Calculated properties

Compound  Space group  expt.  Functional  Remark  Result
copper cadmium phosphide Cu3Cd3P4  P-43m  -  PET-OMAD-S (machine-learned potential)  -  Hill shear modulus 7.67 GPa; Hill-averaged Young's modulus 22.35 GPa; elastic stiffness coefficient c11 106.5 GPa; elastic stiffness coefficient c12 74.74 GPa; elastic stiffness coefficient c44 4.49 GPa
CsAgF2  R-3m  -  PET-MAD-S 1.6 (machine-learned potential)  -  Hill shear modulus 9.20 GPa; Hill-averaged Young's modulus 25.84 GPa; elastic stiffness coefficient c11 64.48 GPa; elastic stiffness coefficient c12 52.40 GPa; elastic stiffness coefficient c13 31.75 GPa; elastic stiffness coefficient c33 54.34 GPa
CaY2SnS6  P-6m2  -  PET-OMat-S (machine-learned potential)  -  Hill shear modulus 7.15 GPa; Hill-averaged Young's modulus 20.59 GPa; elastic stiffness coefficient c11 69.61 GPa; elastic stiffness coefficient c12 68.90 GPa; elastic stiffness coefficient c13 46.04 GPa; elastic stiffness coefficient c33 60.58 GPa
In5P3As2  R3m  -  GFN1-xTB (tight binding)  -  Hill shear modulus 19.02 GPa; Hill-averaged Young's modulus 51.69 GPa; elastic stiffness coefficient c11 90.87 GPa; elastic stiffness coefficient c12 48.47 GPa; elastic stiffness coefficient c13 43.31 GPa; elastic stiffness coefficient c33 98.55 GPa
AlAsBSb  P1  -  PET-MAD-S 1.6 (machine-learned potential)  -  Hill shear modulus 50.39 GPa; Hill-averaged Young's modulus 123.5 GPa; ω_max(Γ) of the simulation cell 580.7 cm^-1; energy difference ΔE with respect to the Pm arrangement having 50% dissimilar-atom pairs -48.30 meV atom⁻¹
α-BeCl2  Ibam  -  DFT-LDA  -  Hill shear modulus 7.38 GPa; Hill-averaged Young's modulus 18.97 GPa; Hill-averaged Poisson ratio 0.285
cadmium tin oxide Cd2SnO4  Fd-3m  -  MACE-MPA-0 (machine-learned potential)  -  Hill shear modulus 33.86 GPa; Hill-averaged Young's modulus 92.38 GPa; relative energy E_rel (reference: Pbam structure) 105.1 meV atom⁻¹; Hill-averaged Poisson ratio 0.364; longitudinal wave velocity of the polycrystalline aggregate 4.859 km s⁻¹; speed of sound (shear waves, polycrystal) 2.246 km s⁻¹
B2 GaRu  -  -  MACE-MPA-0 (machine-learned potential)  -  Hill shear modulus 87.03 GPa; Hill-averaged Young's modulus 226.4 GPa; elastic stiffness coefficient c11 308.5 GPa; elastic stiffness coefficient c12 129.6 GPa; elastic stiffness coefficient c44 85.44 GPa; Hill-averaged Poisson ratio 0.301
C15 Au2Na  -  -  DFT (PBEsol)  doubtful: differences from other cells or methods may come from unequal k-meshes, smearings or other settings  Hill shear modulus 31.92 GPa; Hill-averaged Young's modulus 85.29 GPa; elastic stiffness coefficient c11 116.3 GPa; elastic stiffness coefficient c12 71.91 GPa; elastic stiffness coefficient c44 40.75 GPa
IrPtNi2Si4  Pm  -  SevenNet-0 (machine-learned potential)  -  Hill shear modulus 45.55 GPa; Hill-averaged Young's modulus 126.0 GPa
barium lead hafnium oxide BaPbHf2O6  Pmm2  -  DFT (PBEsol)  -  Hill shear modulus 85.42 GPa; Hill-averaged Young's modulus 217.7 GPa; Hill-averaged Poisson ratio 0.274; longitudinal wave velocity of the polycrystalline aggregate 5.426 km s⁻¹; speed of sound (shear waves, polycrystal) 3.027 km s⁻¹
Ti  Fm-3m  Ti (P63/mmc): shear modulus 43.8 GPa (293 K, isotropic aggregate), Young's modulus 110 GPa (annealed), Poisson's ratio 0.319 (single crystal, Hill average of measured single-crystal constants), longitudinal speed of sound 6130 m/s, or 6.13 km/s (293 K), transverse speed of sound 3.11 km/s (polycrystal, 293 K)  MEAM (force field)  -  Hill shear modulus 46.58 GPa; Hill-averaged Young's modulus 122.3 GPa; energy with respect to the hexagonal close-packed structure 48.24 meV atom⁻¹; Hill-averaged Poisson ratio 0.312; longitudinal wave velocity of the polycrystalline aggregate 6.158 km s⁻¹; speed of sound (shear waves, polycrystal) 3.216 km s⁻¹